Computed values

rVV10 predicts that Mo3S5Te (space group P3m1) (remark: without LO-TO splitting) has a highest phonon wavenumber at q = 0 (without LO–TO splitting) of 374 cm-1.

HSE gives CuCNSe (space group P63mc) a calculated lowest direct bandgap of 3.128 eV.

r²SCAN gives AgAl3Bi2Te2 (space group P-4m2) a density of 5.675 g/cm³, an average nearest-neighbor distance of 2.717 angstrom, an a-axis length of 4.434 angstrom, a c of 12.83 angstrom and an average of the 4 shortest interatomic distances from the Bi site of 2.735 angstrom.

GGA-PBEsol gives Li2CdSnS4 (space group I-42m) a calculated VBM–CBM gap of 1.84 eV. Experimentally, Li2CdSnS4 (Pmn21) has a band gap of 3.26 eV (powder, diffuse reflectance).